Calculated properties

Within r2SCANh, rhombohedral SrGa<sub>2</sub>As<sub>2</sub>O (space group #160) is found to have an atomic volume of 21.3 Å³/atom.
Within r2SCAN, orthorhombic La<sub>2</sub>Au<sub>6</sub>Cd (space group #69) (no spin) is found to have an atomic volume of 22.0 Å³/atom.
double perovskite Sr<sub>2</sub>MgMoO<sub>6</sub> (space group #87) was studied in r2SCAN+U, where its atomic volume equals 12.3 Å³/atom. In experiments on Sr2MgMoO6 (P-1), the volume is 12.29 Å³/atom (diffraction).
rhombohedral Ba<sub>3</sub>SiO (space group #167) was studied in r2SCAN, where its atomic volume equals 30.8 Å³/atom.
Within r2SCAN, rhombohedral WAl<sub>2</sub>C<sub>2</sub>O (space group #160) is found to have an atomic volume of 11.1 Å³/atom.
ε-GaSe was studied in vdW-DF-cx, where its atomic volume equals 24.5 Å³/atom. As measured, it has a volume of 24.14 Å³/atom (diffraction).
Os4GaGe3 (space group R3) was studied in r2SCAN+rVV10, where its atomic volume equals 14.4 Å³/atom.
Within HSE06, tetragonal MgGa<sub>2</sub>GeP<sub>4</sub> (space group #121) is found to have an atomic volume of 21.2 Å³/atom.